MS2 gives zincblende gallium arsenide a volume per atom of 23 Å³ per atom. Experiment gives GaAs (F-43m) a volume of 22.59 Å³/atom (diffraction).
DFT (r2SCAN) predicts that half-Heusler TiNiSb has a volume per atom of 17 Å³ per atom. In the lab, it shows a volume of 16.87 Å³/atom (diffraction).
vdW-DF-cx predicts that rocksalt lead telluride has a volume per atom of 34 Å³ per atom. In experiments on it, the volume is 33.73 Å³/atom (diffraction).
DFT-LDA predicts that Sn5Si3 (No. 215) has a volume per atom of 27 Å³ per atom.
PET-OMat-S (machine-learned potential) gives Ta3Cr3N4 (P4mm) a volume per atom of 11 Å³ per atom.
SevenNet-0 (machine-learned potential) gives GaLiSSe (No. 24) a volume per atom of 22 Å³ per atom.
CHGNet 0.3.0 (machine-learned potential) predicts that AlInCu (No. 38) (uniaxial [100] strain of +1.5%) (remark: doubtful: it relaxed to a cell whose proportions differ from the given one's by over 8%) has a volume per atom of 18 Å³ per atom.
DFT (PBEsol) predicts that Ni2GeSi (Pmm2) (+0.8% uniaxial strain along [001]) has a volume per atom of 12 Å³ per atom.
DFT (PBEsol) predicts that MnCrO4 (No. 65) (under an applied pressure of 10 GPa) has a volume per atom of 9 Å³ per atom. As measured, MnCrO4 (Cmcm) at ambient pressure has a volume of 12.84 Å³/atom (298 K, diffraction).
DFT (PBE) gives Zn5S3SeTe (No. 160) (under biaxial strain of -3.6% in the (0001) plane) a volume per atom of 21 Å³ per atom.
DFT (PBEsol) predicts that In3AlP4 (No. 215) (uniaxial [110] strain of -1%) has a volume per atom of 24 Å³ per atom.
DFT (PBEsol) predicts that CuScO2 (R3m) (at 1.5 GPa) has a volume per atom of 12 Å³ per atom. When CuScO2 (P63/mmc) at ambient pressure is measured, the volume is 12.78 Å³/atom (200 K, diffraction).
PET-OMat-S (machine-learned potential) gives Mn2LaGe2 (No. 139) a volume per atom of 18 Å³ per atom.
RPBE gives FeB4 (iron tetraboride) (No. 58) (under an applied pressure of 7.5 GPa) a volume per atom of 7 Å³ per atom. Measurements on FeB4 (Pnnm) at ambient pressure find a volume of 7.28 Å³/atom (diffraction).
DFT (PBE) predicts that CdSnO2 (No. 6) has a volume per atom of 18 Å³ per atom.
optB86b-vdW predicts that rutile titanium dioxide has a volume per atom of 11 Å³ per atom. Measurements on TiO2 (P42/mnm) find a volume of 10.39 Å³/atom (300 K, diffraction).